At the r2SCAN level, ZnCuNiSc (F$\bar{4}$3m) shows an electron-phonon coupling constant λ of 0.599 and an electrons' mean free path at 300 K of 4.092 nm.

According to HISS, BaCuGa (P-6m2) (on the lattice of BaPdGa) has a lowest optical phonon at the zone centre (negative if imaginary) of 85.19 cm⁻¹.

At the LDA+SOC level, GeC7 (P-43m) (remark: doubtful: it includes the strain energy of another functional's geometry) shows an energy of mixing from Ge and C in the Fd-3m structure of 737.2 meV/atom.

According to r2SCAN, KMnTe2 (I-4m2) (remark: doubtful: it relaxed to a cell whose proportions differ from the given one's by over 8%) has a density of states within about 0.2 eV of the Fermi level of 0.382 states/eV per atom, a mean Fermi velocity of 4.057 10⁵ m/s, a spin polarisation near the Fermi level of 98.44 % and a largest spin moment on one atom of 4.274 μB.

As measured, Ar (Fm-3m) at ambient pressure has a band gap of 14.16 eV (limit of the j=3/2 exciton series). At the HSE12s level, argon (P6$_{3}$/mmc) (under an applied pressure of 3 GPa) shows a theoretical smallest direct gap of 10.98 eV.

According to PBEsol, SnCu$_{2}$Cl$_{6}$ (R3) (remark: doubtful) has a mean electronic relative permittivity of 5.255 and a long-wavelength refractive index (mean over directions) of 2.292.

According to r2SCAN+D3(BJ)-ATM, Zr4Ta4ZnAu3 (I4mm) has a volume of 19 Å³ per atom.

According to PBEsol, CuLa$_{2}$ (P$\bar{3}$m1) has a bulk modulus of 32 GPa.

According to PBEsol, AlScIn$_{2}$As$_{4}$ (R3m) has a theoretical band gap of 0.7 eV.

According to MACE-MPA-0 (machine-learned potential), CdKCsO$_{2}$ (C2/m) has a formation energy of -1.2 eV per atom.

According to PBEsol, ZrCuSiAs-type ZnLaAsO has a volume of 18 Å³ per atom.

At the PBEsol level, Cd$_{2}$Pd (P$\bar{3}$m1) shows a lowest optical phonon at the zone centre (negative if imaginary) of 63.49 cm⁻¹.